Computed values

crystal, symmetry, method, remark, result, observed
K2FeGeTe4, I-42m, r2SCAN, -, maximum atomic magnetic moment μ_max 3.44 μ_B; J_s 0.18 T, -
Mn2Rh2B, P4/mmm, r2SCAN, -, maximum atomic magnetic moment μ_max 4.36 μ_B; J_s 0.17 T; modulus of the electron spin polarization P(E_F) 76 %; FM stabilisation energy against the most favourable competing order -194 meV per magnetic atom, -
Hf5Ni2Bi, I4/mcm, r2SCAN, -, maximum atomic magnetic moment μ_max 0.24 μ_B; J_s 0.08 T; modulus of the electron spin polarization P(E_F) 21 %; FM stabilisation energy against the most favourable competing order 13 meV per magnetic atom, -
CsKMnGa4O9, Cmcm, r²SCAN+U, -, maximum atomic magnetic moment μ_max 2.67 μ_B; J_s 0.00 T; FM stabilisation energy against the most favourable competing order -3 meV per magnetic atom, -
Li4NiFe3O8, P2/m, r2SCAN, -, maximum atomic magnetic moment μ_max 3.85 μ_B; J_s 0.00 T, -
Fe7(AsO4)6, P-1, r²SCAN+U, -, maximum atomic magnetic moment μ_max 3.95 μ_B; J_s 0.00 T; FM stabilisation energy against the most favourable competing order -22 meV per magnetic atom, -
Cu2O(SeO4), C2/c, r2SCAN, -, maximum atomic magnetic moment μ_max 0.63 μ_B; J_s 0.00 T; FM stabilisation energy against the most favourable competing order -15 meV per magnetic atom, -
Sr2CrTaO6, I4/m, r2SCAN, -, maximum atomic magnetic moment μ_max 2.35 μ_B; J_s 0.00 T; FM stabilisation energy against the most favourable competing order -28 meV per magnetic atom, -
Co2Ga2O5, C2/m, r²SCAN+U, -, maximum atomic magnetic moment μ_max 2.57 μ_B; J_s 0.00 T; FM stabilisation energy against the most favourable competing order -52 meV per magnetic atom, -
AlVF6, R-3, r²SCAN+U, the magnetic order is undecided, maximum atomic magnetic moment μ_max 1.55 μ_B; J_s 0.25 T; FM stabilisation energy against the most favourable competing order 0.0 meV per magnetic atom, -
MnCuGe, R3m, r2SCAN, -, maximum atomic magnetic moment μ_max 3.94 μ_B; J_s 0.97 T; modulus of the electron spin polarization P(E_F) 57 %; FM stabilisation energy against the most favourable competing order 5 meV per magnetic atom, -
Rb2V2O5, C2/m, r²SCAN+rVV10, -, maximum atomic magnetic moment μ_max 0.67 μ_B; J_s 0.00 T; FM stabilisation energy against the most favourable competing order -44 meV per magnetic atom, -
KAgNi2F6, Fm-3m, r²SCAN+U, -, maximum atomic magnetic moment μ_max 1.73 μ_B; J_s 0.00 T; FM stabilisation energy against the most favourable competing order -77 meV per magnetic atom, -
Zr2MnN, Cmcm, r²SCAN+rVV10, -, maximum atomic magnetic moment μ_max 3.85 μ_B; J_s 0.67 T; modulus of the electron spin polarization P(E_F) 19 %; FM stabilisation energy against the most favourable competing order 14 meV per magnetic atom, -
calcite-type VBO3, -, PBE, -, maximum atomic magnetic moment μ_max 1.59 μ_B; J_s 0.51 T; modulus of the electron spin polarization P(E_F) 100 %; FM stabilisation energy against the most favourable competing order 39.9 meV per magnetic atom, "saturation moment per atom = 0.362 μB (single crystal, static magnetisation)"
CuFe3O6, Cm, r2SCAN, -, maximum atomic magnetic moment μ_max 3.71 μ_B; J_s 0.33 T; FM stabilisation energy against the most favourable competing order -192 meV per magnetic atom, -
Tl2CuNiCl6, P4/mmm, r²SCAN+U, -, maximum atomic magnetic moment μ_max 1.62 μ_B; J_s 0.00 T; modulus of the electron spin polarization P(E_F) 0.0 %; FM stabilisation energy against the most favourable competing order -13.2 meV per magnetic atom, -
ferberite (FeWO4), -, PBE, -, maximum atomic magnetic moment μ_max 3.31 μ_B; J_s 0.00 T; FM stabilisation energy against the most favourable competing order -15 meV per magnetic atom, "ordered moment = 4.75 μB (for Fe, 30 K, neutron powder diffraction)"
Rb2ZnMn2S4, P4_2/nnm, r2SCAN, -, maximum atomic magnetic moment μ_max 4.10 μ_B; J_s 0.00 T; FM stabilisation energy against the most favourable competing order -128 meV per magnetic atom, -
high-temperature V3O5, C2/c, r²SCAN+U, -, maximum atomic magnetic moment μ_max 1.39 μ_B; J_s 0.71 T; modulus of the electron spin polarization P(E_F) 100 %; FM stabilisation energy against the most favourable competing order 22.6 meV per magnetic atom, "V3O5 (P2/c): ordered moment = 1.05 μB (for V, 1.5 K, neutron powder diffraction)"
bixbyite-type Fe2O3, -, r²SCAN+U, -, maximum atomic magnetic moment μ_max 3.97 μ_B; J_s 0.00 T; FM stabilisation energy against the most favourable competing order -126.1 meV per magnetic atom, "ordered moment = 3.65 μB (for Fe, 10 K, neutron powder diffraction); Fe2O3 (maghemite (γ)): saturation magnetisation = 0.528 T"
HfMnSb2, P-3m1, r2SCAN, -, maximum atomic magnetic moment μ_max 4.07 μ_B; J_s 0.53 T; modulus of the electron spin polarization P(E_F) 10 %; FM stabilisation energy against the most favourable competing order 17 meV per magnetic atom, -
CoZnAs, P4/nmm, r2SCAN, the magnetic order is undecided, maximum atomic magnetic moment μ_max 0.90 μ_B; J_s 0.00 T; modulus of the electron spin polarization P(E_F) 0.0 %; FM stabilisation energy against the most favourable competing order -4 meV per magnetic atom, -
CsVBr3, P6_3/mmc, r2SCAN, -, maximum atomic magnetic moment μ_max 2.51 μ_B; J_s 0.00 T; FM stabilisation energy against the most favourable competing order -107 meV per magnetic atom, "ordered moment = 1.87 μB (CsNiCl3 type, for V, neutron diffraction)"